Simulation summary

Task: estimate the DFT-LDA result for MgScGaO4 (R3m) ((0001) in-plane biaxial strain of -0.8%).
Answer: electron effective mass m* 0.41 m_0

Task: estimate the vdW-DF2 result for Ba2CoMoO6 (Fm-3m) (under 10 GPa).
Answer: atomic volume 13.3 A^3/atom
Experiment gives Ba2CoMoO6 (Fm-3m) at ambient pressure a volume of 13.22 Å³/atom (diffraction).

Task: estimate the PBEsol+U result for TiSiO4 (P-3m1).
Answer: calculated E_g 3.51 eV

Task: estimate the WC result for PtNi3Si4 (Pm) (under +2.25% shear between [100] and [010]).
Answer: calculated E_g 0.00 eV

Task: estimate the DFT (PBEsol) result for ordered Ta0.4Nb0.6C (C2/m).
Answer: density of states N(E) averaged over approximately E_F ± 0.2 eV 0.340 states/eV per atom

Q: What does PW91 give for LaYO3 (P3m1)?
A: The atomic volume is 15.2 A^3/atom.

Q: What does DFT (PBEsol) give for KEuPd5Cu5 (Cmm2)?
A: The maximum site-projected spin moment is 6.605 Bohr magnetons.

Q: What does DFT (PBE) give for WNb2 (Fmmm) (on the lattice of WMo2)?
A: The density of states N(E) averaged over approximately E_F ± 0.2 eV is 0.744 states/eV per atom and the Fermi velocity averaged over the Fermi surface is 6.735 10⁵ m/s.

Q: What does PET-MAD-S 1.6 (machine-learned potential) give for Hf3AuZn2 (P-3m1) ([0001] axis strained uniaxially by +1%)?
A: The atomic volume is 18.3 A^3/atom.

Q: What does r2SCAN meta-GGA give for a nanosheet of Sb2O3?
A: The IP is 5.93 eV.

Task: estimate the r2SCAN meta-GGA result for LaZnPO (P4/nmm) (-1% biaxial strain in the (100) plane).
Answer: atomic volume 17.8 A^3/atom

Q: What does PET-OMat-S (machine-learned potential) give for InGa2BSb4 (Pmm2)?
A: The formation enthalpy is 0.13 eV per atom.

Q: What does MACE-MPA-0 (machine-learned potential) give for ordered Hg0.5Zn0.5Se0.5Te0.5 (R3m) ([0001] axis strained uniaxially by -1%) (remark: without LO-TO splitting)?
A: The highest Γ-point phonon frequency is 187 cm-1.

Task: estimate the MACE-MPA-0 (machine-learned potential) result for Co3NiCu2 (Cm) (+2% uniaxial strain along [010]).
Answer: atomic volume 11.4 A^3/atom

Q: What does HSE06@PBE give for HfSiC2 (R3m)?
A: The calculated E_g^dir is 2.152 eV.

Task: estimate the rSCAN result for In8P3As5 (Pm).
Answer: electron effective mass m* 0.03 m_0

Q: What does GFN1-xTB (tight binding) give for InGa2N3 (I-4m2) (+2% biaxial strain in the (001) plane) (remark: without LO-TO splitting)?
A: The highest Γ-point phonon frequency is 458 cm-1.

Task: estimate the DFT (PBE) result for TaW3C2N2 (Pmm2).
Answer: density of states N(E) averaged over approximately E_F ± 0.2 eV 0.216 states/eV per atom

Q: What does SCAN give for ordered K0.5Li0.5NbO3 (R3m) ((0001) in-plane biaxial strain of -1.6%)?
A: The strain energy per atom is 3.702 meV per atom and the average in-plane stress (tensile positive) is -2.276 GPa.

Q: What does DFT (PBEsol) give for FeNi2 (I4/mmm) ((001) in-plane biaxial strain of +2.4%)?
A: The net magnetization is 1.27 Bohr magnetons per atom.
Experiment gives unstrained FeNi2 (alloy, Fm-3m) a saturation moment per atom of 1.444 μB (2 K, SQUID).

Q: What does PBE0@PBE give for ordered Ga0.5Al1.5O3 (R-3) ((0001)-plane biaxial strain: +2%, cell clamped out of plane)?
A: The calculated E_g is 6.46 eV.
Experimentally, Ga0.5Al1.5O3 (alloy, R-3c) has a band gap of 7.88 eV (film, XPS energy-loss onset).

Task: estimate the DFT (PBE) result for Sr2BiNbO6 (P4/mmm).
Answer: density of states N(E) averaged over approximately E_F ± 0.2 eV 0.131 states/eV per atom

Task: estimate the r2SCAN+rVV10 result for MnFeNi6 (Cmmm) ((001) in-plane biaxial strain of +1.5%).
Answer: calculated E_g 0.00 eV

Q: What does Stillinger-Weber (force field) give for Zn3S2Se (Cc) ([100] axis strained uniaxially by -0.8%)?
A: The strain energy per atom is 0.414 meV per atom and the axial stress under uniaxial loading (tensile positive) is -0.800 GPa.

Q: What does WC give for HoPtBi (P42/mmc)?
A: The spin polarization near the Fermi level is -87.32 % and the maximum site-projected spin moment is 3.546 Bohr magnetons.

Q: What does HSE06@PBE give for body-centered tetragonal ZnO?
A: The calculated E_g is 2.55 eV.
As measured, ZnO (wurtzite, P63mc) has a band gap of 3.37 eV (bulk).

Task: estimate the SCAN result for ZrNbRu2Si2 (Pm).
Answer: calculated E_g 0.00 eV

Q: What does DFT (PBEsol) give for Si2GeC (P-4m2) ([110] axis strained uniaxially by +1.6%)?
A: The a is 3.442 Å, the unit-cell edge length c is 5.103 Å, the density is 3.869 g/cm³, the nearest-neighbor distance averaged over all atoms is 2.069 Å, the minimum first-shell coordination distance d_min of Ge is 2.326 Å and the longest Ge bond length in the first coordination shell is 2.326 Å.

Task: estimate the DFT (PBEsol) result for PbNb2O6 (R3).
Answer: atomic volume 13.5 A^3/atom
In the lab, PbNb2O6 (R3m) shows a volume of 13.62 Å³/atom (diffraction).

Q: What does DFT-LDA give for a nanosheet of ZnGeBr6?
A: The conduction band minimum below the vacuum level is 5.54 eV.

Task: estimate the DFT-LDA result for MgCdZnO3 (Cm).
Answer: electron effective mass m* 0.16 m_0

Task: estimate the SevenNet-l3i5 (machine-learned potential) result for B2 TiRu ((110) in-plane biaxial strain of +0.8%).
Answer: lowest zone-centre optic mode frequency (negative when imaginary) 137.6 cm-1